Simulation summary

Formula; Space group; Case; Method; Result; observed
Co2HfGe; No. 225; -; r²SCAN; formation enthalpy -0.43 eV per atom; -
VMnP4; Cm; -; r²SCAN; "maximum local magnetic moment 1.73 μ_B; volume magnetization μ0M 0.00 T; magnitude of the spin polarization at the Fermi level 0.0 %; energy change from FM to the most stable non-FM ordering -29 meV per magnetic atom"; -
CH4SCl4; No. 2; -; r2SCAN+D4; total magnetic moment per atom 0.00 μ_B/atom; -
RbCrF3; No. 152; element: Cr; PBEsol+U+V (U and V by linear response); maximum local magnetic moment (PBEsol+U+V) 3.11 μ_B; -
low-cristobalite gallium phosphate; -; -; r²SCAN; "shear modulus G 25 GPa; Young's modulus E 52 GPa"; -
CuVI3; No. 167; -; GGA-PBE; average volume per atom 30.0 Å³/atom; -
KCuSe; P63/mmc; -; r2SCAN+rVV10; formation enthalpy -0.80 eV per atom; -
2H-tin disulfide; No. 164; -; r2SCAN+rVV10; calculated band gap 1.73 eV; band gap = 2.3 eV (hexagonal)
NiCrAc2O6; No. 139; -; r2SCAN+U; "maximum local magnetic moment 1.74 μ_B; volume magnetization μ0M 0.38 T; energy change from FM to the most stable non-FM ordering 17 meV per magnetic atom"; -
VCr2B2; No. 136; -; r²SCAN; "crystal density 6.45 g/cc; signed distance to the hull of all other phases (positive above) 36 meV/atom; cohesive energy (E_coh) 5.31 eV per atom; total density of states (TDOS) at EF 0.60 per eV per atom"; -
HoCo3B2; No. 191; -; r²SCAN; average volume per atom 10.6 Å³/atom; volume = 10.99 Å³/atom (diffraction)
TlAl3Te5; No. 4; -; r²SCAN; average volume per atom 34.6 Å³/atom; -
Tl2Cd2Te3; No. 36; -; r²SCAN; formation enthalpy -0.47 eV per atom; -
Cs2PdAs2; Cmcm; -; r²SCAN; average volume per atom 34.4 Å³/atom; -
SrNi3Ir2Sb3; Cmcm; -; r²SCAN; formation enthalpy -0.31 eV per atom; -
Cs2TlLuF6; Fm-3m; -; GGA-PBE; average volume per atom 23.1 Å³/atom; -
cesium monoantimonide; No. 152; -; r²SCAN; ε_elec from r2SCAN 6.44; -
matlockite-type BaClF; P4/nmm; -; r²SCAN; ε_elec from r2SCAN 2.81; -
MnRuBr5; No. 12; -; r2SCAN+U+rVV10; "crystal density 4.92 g/cc; signed distance to the hull of all other phases (positive above) 26 meV/atom"; -
dicalcium aluminate; No. 46; -; r²SCAN; ε_elec from r2SCAN 3.21; -
BaCd(CO3)2; R-3c; -; r²SCAN; average volume per atom 13.9 Å³/atom; -
Y2FeAlO6; No. 14; -; r2SCAN+U; total magnetic moment per atom 0.00 μ_B/atom; -
cesium hexafluorozirconate; No. 225; -; GGA-PBE; "crystal density 3.66 g/cc; signed distance to the hull of all other phases (positive above) 19 meV/atom; cohesive energy (E_coh) 5.03 eV per atom"; -
W3CrB2; No. 42; without spin polarization; r²SCAN; "shear modulus G 179 GPa; Young's modulus E 456 GPa"; -
Ta3GaC2; P-3m1; -; r²SCAN; "crystal density 13.31 g/cc; cohesive energy (E_coh) 7.54 eV per atom; total density of states (TDOS) at EF 0.23 per eV per atom"; -
potassium pyrosulfate; No. 5; -; r²SCAN; "crystal density 2.32 g/cc; signed distance to the hull of all other phases (positive above) 22 meV/atom; cohesive energy (E_coh) 4.26 eV per atom"; K2S2O7 (monoclinic, C2/c): density = 2.512 g/cm³
hydrogen fluoride; No. 36; -; r²SCAN; "crystal density 1.90 g/cc; cohesive energy (E_coh) 3.25 eV per atom"; density = 1.658 g/cm³ (solid, 176 K)
TlBiTe2; P-3m1; -; r2SCAN+rVV10; "−ΔE_rxn for O2 uptake 3.61 eV per molecule; relative mass taken up as O2 in the first step 6.0 %"; -
Al3B2P4O16(PO4); No. 82; -; r²SCAN; formation enthalpy -2.67 eV per atom; -
RbCdAs; No. 129; -; r²SCAN; "crystal density 5.10 g/cc; signed distance to the hull of all other phases (positive above) -82 meV/atom; cohesive energy (E_coh) 2.10 eV per atom"; -
W2NCl8; No. 2; -; r2SCAN+rVV10; "crystal density 4.15 g/cc; signed distance to the hull of all other phases (positive above) -23 meV/atom; cohesive energy (E_coh) 4.00 eV per atom"; -
copper iron sulfide; No. 216; -; r²SCAN; formation enthalpy -0.46 eV per atom; CuFeS2 (tetragonal, I-42d): formation enthalpy = -190.4 kJ/mol (298 K)